Compound, Space group, Case, Functional, Remark, Result, measured
Cs2BiOF5, I4mm, -, DD-RSH-CAM+SOC, -, computed minimum vertical band gap 7.397 eV, -
BaMgAg2V2O8, P-3, under uniaxial strain of +2.25% in the [1-100] direction, PBEsol, -, computed E_g 2.69 eV, -
MgCd2STe2, Cm, -, PBEsol, -, elastic-constant Debye temperature T_D 183.3 K, -
Hf2Zr3VN6, P-62m, -, HSE06, -, "near-Fermi-level density of states (DOS, window half-width ≈ 0.4 eV) 0.211 states/eV per atom; spin polarization near the Fermi level 8.45 %; maximum spin magnetic moment on a single atom 1.631 μ_B", -
MgCuO2, Cmme, under uniaxial strain of +3% in the [010] direction, SevenNet-0 (machine-learned potential), -, total energy per atom referenced to zero strain 4.136 meV per atom; tension-positive uniaxial stress 4.279 GPa, -
Ti3Al3Si2C4, P-3m1, -, HSE06, -, computed E_g 0.00 eV, -
InBiS3, Cmc21, -, MACE-MPA-0+D3(BJ) (machine-learned potential), -, mean atomic volume 24.7 Å^3/atom, -
In3Ga2As5, R3m, +1.5% (0001) biaxial strain, r2SCAN, -, mean atomic volume 26.8 Å^3/atom, -
ScIn2AlN4, Pmm2, -, r2SCAN+D3(BJ)-ATM, -, CBM effective mass 0.19 mₑ, -
LiNbO3-type ZnGeO3, R3c, -, PET-OMAD-S (machine-learned potential), -, mean atomic volume 9.5 Å^3/atom, -
CaCu3B2, P6/mmm, -, PBEsol, -, K_0 141 GPa, -
CuPdIn, C2/m, -, MACE-MPA-0 (machine-learned potential), -, K_0 106 GPa, -
In3Ga2N4As, R3m, -, HSE06, -, ΔH_f -0.03 eV/atom, -
2H-MoTe2, -, at a pressure of 3 GPa, PBEsol+DMFT, -, largest paramagnetic-state d-shell local moment at long times 0.045 μ_B; largest equal-time local magnetic moment of any d shell 1.778 μ_B, -
SrCd2As2O8, R-3, -, PBEsol, -, elastic constant C44 32.39 GPa; frequency of the highest optical mode at Γ in the computed cell 848.1 cm-1; Hill-averaged Poisson ratio 0.382; longitudinal wave velocity of the polycrystalline aggregate 4.508 km/s; polycrystalline transverse sound velocity 1.968 km/s; elastic-constant Debye temperature T_D 283.6 K, -
ZnSiO3, R3c, -, r2SCAN+D3(BJ)-ATM, -, hole effective mass (harmonic mean over directions) 1.982 mₑ, -
AgSiP, R3m, -, PBEsol, without LO-TO splitting, highest Γ-point phonon frequency 531 cm-1, -
Pb2ZnS3, C2/m, -, HSE06, -, mean distance between the zinc site and the 2 closest atoms 2.287 Å, -
LaAuSeTe, R-3m, -, r2SCAN, -, mean atomic volume 30.5 Å^3/atom, -
Fr2Ga2Bi2O, C2/m, -, HSE06, -, mean distance between the bismuth site and the 3 closest atoms 2.844 Å, -
AuAlSnS4, I-4, -, optB86b-vdW, -, computed E_g 1.01 eV, -
CaCuGa2Si, Imm2, -, rSCAN, doubtful: it includes the strain energy of another functional's geometry, ΔH_f -0.40 eV/atom, -
Cr8Al3C, P422, -, PET-OMat-S (machine-learned potential), -, mean atomic volume 12.0 Å^3/atom, -
RbVCl3, P63/mmc, -, HSE06, not the ground state, D_calc 2.934 g/cm³; average nearest-neighbor distance 2.709 Å; a-axis lattice constant 7.135 Å; unit cell dimension c 6.233 Å; mean distance between the rubidium site and the 12 closest atoms 3.684 Å, "a = 7.051, c = 5.985 Å (diffraction)"